Calculated properties

Within r2SCAN, ScMgRu [Cmcm] is found to have a g(E_F) of 0.45 per eV per atom. Within r2SCAN+rVV10, PrBr3 [P63/m] is found to have an energy offset between the first and second valence bands of 0.00 eV. Bi2Hg3S2Cl8 [C2/m] was studied in HSE06, where its calculated minimum direct energy gap equals 4.12 eV, its calculated fundamental gap including spin–orbit effects equals 3.37 eV and its calculated lowest direct energy gap with spin–orbit effects equals 3.37 eV. Measurements on Bi2Hg3S2Cl8 (C2/m) find a band gap of 3.26 eV (optical measurement). CsEuZnSe3 [Cmcm] was studied in r2SCAN+rVV10, where its EFG V_zz (Cs) equals 4.69 ×10²¹ V/m², its EFG asymmetry parameter η at the Cs site equals 0.67, its absolute value of the nuclear quadrupole coupling constant of cesium equals 0.389 MHz, its max. NQR freq. (Cs) equals 0.079 MHz, its EFG V_zz (Zn) equals -3.73 ×10²¹ V/m² and its EFG asymmetry parameter η at the Zn site equals 0.10.